Calculated properties

formula; symmetry; case; experiment; functional; remark; calculated band gap [eV]
BaCaTi2O6; Fm-3m; -0.75% biaxial strain in the (111) plane; -; optB88-vdW; -; 1.83
tetragonal Ni₂NH; P4̄m2; P = 16 GPa; -; r2SCAN; -; 0.00
inverse spinel magnesium orthostannate; Imma; shear strain of +4.5% between the [010] and [001] directions; -; HSE06@PBE; -; 4.13
α-manganese telluride; P6₃/mmc; +1% strain along [11̄00], no Poisson relaxation; unstrained MnTe (hexagonal, P63/mmc): optical gap 1.35 eV (80 K, optical absorption); PBEsol; -; 0.00
tetragonal SnZrSr₂O₆; P4/m; -; -; PBE; -; 3.40
monoclinic NiPtCo₂Si₄; Pm; uniaxially strained by -1.2% along [010]; -; r2SCAN; -; 0.00
monoclinic Ge₂SSe; P2₁/m; shear strain of +4.5% between the [100] and [010] directions; unstrained Ge2SSe (alloy, Pnma): band gap 1.28 eV (optical absorption); rev-vdW-DF2; -; 0.85
Si3CO8; C2; -; -; GW (G0W0@PBE); -; 8.93
trigonal ReMoSe₃Te; P3m1; P = 6 GPa; -; r2SCAN; -; 0.00
tetragonal Bi₄MnRuBa₂; I4̄m2; -; -; r2SCAN; doubtful; 0.00
ZrSi3O8; P2/m; -; -; PBEsol; -; 1.21
Sr2GeMnO6; P-3m1; -; -; HSE03; not the ground state; 3.70
tetragonal Au₂KBN₂; I4/mmm; -; -; r2SCAN; -; 0.00
trigonal Ga₄PAs₃; P3m1; at the lattice parameters of In₄PAs₃; Ga4PAs3 (alloy, F-43m): band gap 1.72 eV (film, photoluminescence); HSE06; -; 0.00
GeCrTe₃; -; 2D slab, biaxial strain ε∥ = +1%; -; r2SCAN; -; 0.78
chalcopyrite BeGeP₂; -; +3% strain along [001], no Poisson relaxation; -; PBEsol; -; 0.75